Calculated properties

crystal & symmetry & case & method & volume per atom [A^3/atom] & observed \\
\hline
Zn2RuY3 & P4/mmm & - & r2SCAN+rVV10 & 21.4 & - \\
Ge2S3 & R-3 & - & r2SCAN+rVV10 & 21.2 & - \\
CuMn2As2O8 & P-1 & - & MACE-MPA-0 (machine-learned potential) & 13.7 & - \\
K3ClBr2 & P-3m1 & - & MACE-MPA-0 (machine-learned potential) & 35.9 & - \\
PtAl3Mo2W2 & Cmm2 & - & GGA-PBEsol & 15.1 & - \\
HfSnK2Se4 & P2/m & - & GGA-PBEsol & 27.3 & - \\
SnPbTe2 & R3m & -2.4% strain applied along the [1-100] axis & HISS & 34.8 & - \\
CuYOSe & P4/nmm & at a pressure of 7.5 GPa & N12 & 14.6 & - \\
TbLa2K3S6 & C2/m & - & GGA-PBEsol & 27.2 & - \\
monoclinic indium orthovanadate & C2/m & - & r2SCAN meta-GGA & 13.8 & InVO4 (Cmcm): volume = 13.53 Å³/atom (diffraction) \\
HgCs2Te & Fm-3m & - & GGA-PBEsol & 42.2 & - \\
Ni4Ti & I4/m & - & HISS & 11.1 & - \\